DFT results

PET-MAD-S 1.6+D3(BJ) (machine-learned potential) predicts that hexagonal MgZnNF (P-6m2) (remark: without LO-TO splitting) has a maximum zone-center phonon frequency (no LO-TO splitting) of 460 cm⁻¹.
DFT-PBE gives tetragonal Ti2Fe4SnC (P4/mmm) a formation enthalpy of 0.30 eV per atom.
DFT-PBEsol predicts that monoclinic ordered GeS0.5Te0.5 (Cm) has a volume per atom of 22.7 Å^3/atom.
DFT-PBE predicts that cubic V2Fe8Co13B6 (Fm-3m) has a largest local spin magnetic moment μ_spin of 1.710 Bohr magnetons.
Experiment gives unstrained SiC (R3m) a volume of 10.33 Å³/atom (diffraction). DFT-PBEsol predicts that 4H-carborundum (-0.5% uniaxial strain along [0001]) has a volume per atom of 10.3 Å^3/atom.
rigid-ion Morse (force field) gives Ti2SnSiO8 (Pmmm) a Hill-averaged shear modulus GH of 110.6 GPa, a polycrystalline Young's modulus (Hill) of 287.8 GPa, a Voigt-Reuss-Hill Poisson ratio ν_VRH of 0.302, a longitudinal wave velocity of the polycrystalline aggregate of 8.849 km s⁻¹, a polycrystalline shear wave velocity of 4.717 km s⁻¹ and a θD from elastic constants of 720.6 K.
MACE-MPA-0+D3(BJ) (machine-learned potential) predicts that Ge2CO6 (C2) has a formation enthalpy of -1.55 eV per atom.
DFT-HSE06 gives an isolated sheet of AsSbSe3 (remark: doubtful: the step to a band edge, which was taken from another method's bands, may not hold here) an ionization potential (IP) of 5.54 eV.
DFT-PBEsol predicts that orthorhombic Ti2HfCN2 (Imm2) has a volume per atom of 10.3 Å^3/atom.
DFT-PBEsol gives rhombohedral GaAlO3 (R3) (+2% biaxial strain in the (0001) plane) a unit-cell parameter a of 5.011 Å, a cell parameter along the c axis of 13.68 Å, a ρ_calc of 4.848 g/cm^3, a mean nearest-neighbor separation of 1.903 Å, a shortest Al nearest-neighbour distance of 1.875 Å and a largest Al–ligand distance in the first coordination shell of 2.028 Å.
DFT-PBEsol gives rhombohedral ordered Si0.5Sn0.5 (R3m) (-3% biaxial strain in the (0001) plane) a volume per atom of 25.7 Å^3/atom.
DFT-PBEsol gives monoclinic ordered Ba0.5Ca0.5Mg2As2 (P2/m) (-2.4% biaxial strain in the (001) plane, other dimensions held) (remark: without LO-TO splitting) a maximum zone-center phonon frequency (no LO-TO splitting) of 320 cm⁻¹.
PBE+D3(BJ) gives tetragonal Ba2CaSnH8 (P4mm) a formation enthalpy of -0.36 eV per atom.
When unstrained LiCaAlF6 (P-31c) is measured, the volume is 11.63 Å³/atom (diffraction). DFT-PBE gives LiCaAlF6 (P-31c) (+2% biaxial strain in the (0001) plane) a volume per atom of 12.3 Å^3/atom.
PET-OMAD-S (machine-learned potential) gives tetragonal Li2SrGa2 (I4/mmm) a formation enthalpy of -0.30 eV per atom.
rSCAN gives hexagonal Li2AuAgSn2 (P-6m2) (-1% biaxial strain in the (0001) plane) a DOS within ~0.2 eV of EF of 0.248 states/eV per atom.
DFT (LDA) gives trigonal Cd6S5Se (P3m1) a computed energy gap of 0.50 eV.
Stillinger-Weber (force field) predicts that Cd2SeTe (P3m1) has a Hill-averaged shear modulus GH of 24.31 GPa, a polycrystalline Young's modulus (Hill) of 62.29 GPa, a second-order elastic constant C11 of 80.78 GPa, a second-order elastic constant C12 of 32.24 GPa, a second-order elastic constant C13 of 28.69 GPa and a second-order elastic constant C33 of 86.10 GPa.
DFT-PBEsol predicts that monoclinic TaNb2W3C5 (Cm) (+1% biaxial strain in the (010) plane) has a volume per atom of 11.6 Å^3/atom.
PBE+D3(BJ) gives monoclinic SrC2N2Se2 (C2/c) (-2.4% uniaxial strain along [001]) a computed minimum vertical band gap of 3.338 eV.
When CdS (P63mc) is measured, the volume is 25.12 Å³/atom (diffraction). PBE+D3 predicts that wurtzite CdS (P63mc) has a volume per atom of 25.0 Å^3/atom.
rSCAN gives rhombohedral ScInGa2O6 (R3) an electron band mass of 0.31 m_e.
When MgZn2O3 (alloy, P63mc) is measured, the band gap is 3.99 eV (film, optical transmission). RPBE predicts that orthorhombic MgZn2O3 (Cmc21) (+3% shear strain between [010] and [100]) has a computed energy gap of 1.75 eV.
DFT-PBE gives HfSnSe4 (I-4) (on the lattice of HfSnS4) a computed minimum vertical band gap of 1.310 eV.
MACE-MPA-0 (machine-learned potential) gives WMoN2 (Cc) (+0.5% biaxial strain in the (010) plane) (remark: doubtful) a ΔE vs. the undeformed cell of 1.303 meV per atom and an average of the two in-plane principal stresses (tension taken as positive) of 4.181 GPa.
MACE-MPA-0 (machine-learned potential) predicts that tetragonal La2RuAlO6 (I4/m) (+1.2% uniaxial strain along [001]) has a ΔE vs. the undeformed cell of 1.088 meV per atom and a uniaxial stress (tension positive) of 2.396 GPa.
Experiment gives In (I4/mmm) a volume of 25.49 Å³/atom (diffraction). DFT-PBE predicts that In (R-3m) has a volume per atom of 28.0 Å^3/atom.
vdW-DF2 gives Mn2ZnS3 (C2/m) (C2/m order) (remark: not the ground state; doubtful: it includes the strain energy of another functional's geometry) a formation enthalpy of -0.62 eV per atom.
SevenNet-l3i5 (machine-learned potential) gives trigonal TiMoC (P3m1) a second-order elastic constant C44 of 80.38 GPa, a Voigt-Reuss-Hill Poisson ratio ν_VRH of 0.322, a longitudinal wave velocity of the polycrystalline aggregate of 6.803 km s⁻¹, a polycrystalline shear wave velocity of 3.488 km s⁻¹ and a θD from elastic constants of 498.6 K.
PET-OMat-S (machine-learned potential) predicts that orthorhombic InGaAlSb3 (Imm2) (+2% biaxial strain in the (100) plane, other dimensions held) has a wavenumber of the lowest-lying optical phonon at the Brillouin zone centre (negative if imaginary) of 45.17 cm⁻¹.
GFN1-xTB (tight binding) gives orthorhombic zirconium(IV) selenide (Pca21) a polycrystalline shear wave velocity of 2.243 km s⁻¹ and a θD from elastic constants of 262.3 K.
MACE-MPA-0 (machine-learned potential) predicts that MgCdHgSe3 (P3m1) (-0.8% biaxial strain in the (11-20) plane) has a ΔE vs. the undeformed cell of 0.778 meV per atom and an average of the two in-plane principal stresses (tension taken as positive) of -0.527 GPa.